DFT results

Q: What does HISS give for Cd₂Si₃Se₇S in Cm, #8?
A: The theoretical E_g (HISS) is 3.06 eV and the offset of the lowest direct gap above the band gap calculated with HISS is 0.02 eV.

Q: What does r2SCAN give for Sr₄Dy₂NiAl₂O₁₁ in C2/m, #12?
A: The orientationally averaged coefficient of linear thermal expansion α_L at 300 K from fully quasiharmonic r²SCAN calculations is 11.3 ppm/°C, the fraction of the positive contribution to thermal expansion canceled by modes with negative Grüneisen parameters at 300 K (r2SCAN) is 0.00 %, the min. directional CLTE (r2SCAN, 300 K) is 9.0 ppm/°C and the maximum directional CTE α_max (r2SCAN, 300 K) is 12.0 ppm/°C.

Q: What does r2SCAN give for TaNbV₃Ge in P6₃mc, #186?
A: The crystal density is 9.25 g/cc, the formation energy ΔE_cp relative to the most competing phases is 56 meV atom⁻¹, the cohesive energy E_c is 5.66 eV/atom and the N(E_F) is 1.05 per eV per atom.

Q: What does r2SCAN give for magnesium antimonide in I4₁/acd, #142?
A: The K_0 is 41 GPa.
Experiment gives Mg3Sb2 (trigonal CaAl2Si2-type, P-3m1) a bulk modulus of 38 GPa (300 K, equation of state fit to powder XRD).

Q: What does r²SCANh give for Mg₃Si₅As₆ in R3, #146?
A: The high-frequency dielectric constant is 8.87, the min ω_opt(Γ) is 80 cm⁻¹ and the maximum phonon frequency ω_max at Γ (with NAC) is 465 cm⁻¹.

Task: estimate the Boltzmann equation in the hybrid HSE06 result for KTaSe₂ in P6₃/mmc, #194 (temperature: 300).
Answer: average lattice thermal conductivity at 300 K (HSE06) 7.8 W m-1 K-1, lowest directional lattice thermal conductivity at 300 K from the Boltzmann transport equation with HSE06 2.72 W m-1 K-1, ratio of largest to smallest principal lattice thermal conductivity at 300 K from the phonon Boltzmann equation at the HSE06 level 3.80, phonon ⟨Γ/ω⟩ at 300 K (HSE06, BTE) 0.73 % and ratio of coherences' conductivity κ_C to total lattice thermal conductivity at 300 K (Boltzmann equation, HSE06) 0.96 %

Q: What does r²SCANh give for Hg₈ZrTi₇O₂₄ in R3, #146?
A: The heat of formation is -2.1 eV/atom.

Task: estimate the r2SCAN result for VMnFe₅Co in C2/m, #12.
Answer: site magnetic moment (max.) 2.93 μB, net magnetization 1.83 T and magnitude of the spin polarization at the Fermi level 17 %

Q: What does first-order quasi-harmonic phonons in HSE06 (with r²SCAN's k-mesh correction) give for orthorhombic-I zirconia?
A: The HSE06 volume at 300 K including vibrational effects is 11.81 Å3/atom and the HSE06 share of the thermal expansion from γ > 0 modes offset by γ < 0 modes at 300 K is 1 %.
Measurements on ZrO2 (P21/c) find a volume of 11.70 Å³/atom (diffraction).

Task: estimate the r2SCAN result for VReB₂ in Amm2, #38.
Answer: crystal density 11.43 g/cc, formation energy ΔE_cp relative to the most competing phases 40 meV atom⁻¹, cohesive energy E_c 6.77 eV/atom and N(E_F) 0.48 per eV per atom

Task: estimate the r2SCAN result for Co₂ZnGa in I4/mmm, #139.
Answer: crystal density 8.93 g/cc, formation energy ΔE_cp relative to the most competing phases 50 meV atom⁻¹, cohesive energy E_c 3.49 eV/atom and N(E_F) 0.54 per eV per atom

Task: estimate the r2SCAN result for SrLu₃GaSiO₉ in P2₁/c, #14.
Answer: magnetization M 0.0 μ_B/atom